Computed values

crystal; symmetry; system; method; remark; result; observed
VMoC; P3m1; interstitial Zn; DFT-r2SCAN; -; change of the cell's net moment with one Zn atom added 0.00 μB; -
orthorhombic Y₅Si₂As₂; #64; -; DFT-r2SCAN; -; "density 5.09 g/cm³; energy above competing phases 34 meV/atom; cohesive energy 5.19 eV/atom; states at Fermi level 0.71 per eV per atom"; -
monoclinic CdAu₂SiSe₂S₂; #5; -; r2SCAN+rVV10; -; calculated least direct gap 2.52 eV; -
olivine-type Mn₂SiS₄; #62; -; DFT-r2SCAN; -; bulk modulus 61 GPa; -
tetragonal Ca₅Sn₃O (calcium tin oxide); #140; -; DFT-r2SCAN; -; bulk modulus 37 GPa; -
monoclinic LaBi₃S₆ (lanthanum bismuth sulfide); #11; (102̄) slab; r2SCAN+rVV10; perhaps lowered by a distortion; surface energy 0.5 J/m²; -
monoclinic SrGeO₃; #14; -; DD-r2SCANH with spin-orbit coupling; -; calculated band gap 6.9 eV; SrGeO3 (cubic perovskite, Pm-3m): band gap = 2.8 eV
orthorhombic Y₃SbO₇; #63; wavelength: 193, thickness: 1000, diameter: 30, bias: 2, gap: HSE06, bands: semilocal; a photodiode's simulation (drift-diffusion, with HSE06's gap and AMSET on r2SCAN's bands); -; "photodiode bandwidth 6.93 GHz; quantum efficiency at 193 nm 100 %; bandwidth-efficiency product 6.93 GHz; saturation current density 2020.2 A/cm²"; -
monoclinic Hf₂Zr₃N₄ (hafnium zirconium nitride); #12; (401̄) slab; DFT-r2SCAN; -; surface energy 1.7 J/m²; -
orthorhombic Ag₇PbCr₈Hf₈S₃₂; #42; -; DFT-r2SCAN; -; energy of formation -1.2 eV per atom; -
orthorhombic intermetallic Eu₃Rh; #62; -; DFT-r2SCAN; -; volume 31 Å³ per atom; -
åkermanite (Ca₂MgSi₂O₇); -; -; DFT-r2SCAN; -; "binding energy of a hydrogen-like donor 112.1 meV; orbital radius of a hydrogen-like donor 6.7 Å; static permittivity that screens a point charge 10.4"; -
monoclinic Ga₂GeBr₈; #12; -; rev-vdW-DF2; -; net moment 0.0 μB per atom; -
tetragonal Ta₅Ge₃ (tantalum germanide); #140; -; DFT-r2SCAN; -; "shear modulus 107 GPa; Young's modulus 275 GPa"; -
trigonal BiTeBr; #156; -; HSE06+D3; -; volume 33 Å³ per atom; -
Hf7N8; P-1; -; DFT-r2SCAN; -; "elongation of the equilibrium shape 1.01; flatness of the equilibrium shape 1.046; share of the equilibrium shape on its main form of face 31 %; mean surface energy of the equilibrium shape 1.63 J/m²; formation energy of a 5 nm particle -1.728 eV per atom; sphericity of the equilibrium shape 0.83"; -